Simulation summary

## tetragonal Fe$_6$ZnGe (P4/mmm, #123), (001) plane strained biaxially by -1.6%
AM05 results
computed band gap E$_g$: 0.00 eV

## NaBiS2 (I41/amd)
GGA-PBEsol results
computed band gap E$_g$: 0.75 eV
experiment: NaBiS2 (alloy, Fm-3m): band gap = 1.4 eV (nanostructure, optical absorption)

## InGaSb2 (P4/nmm)
r2SCAN meta-GGA results
mean density of states in a window of roughly ±0.4 eV centred on E$_F$: 0.361 states/eV per atom

## SrSi4O9 (P-6c2)
r2SCAN+D3(BJ)-ATM results
average high-frequency dielectric constant: 2.682
mean long-wavelength refractive index: 1.638
optical anisotropy Δn (n$_e$ − n$_o$): -0.014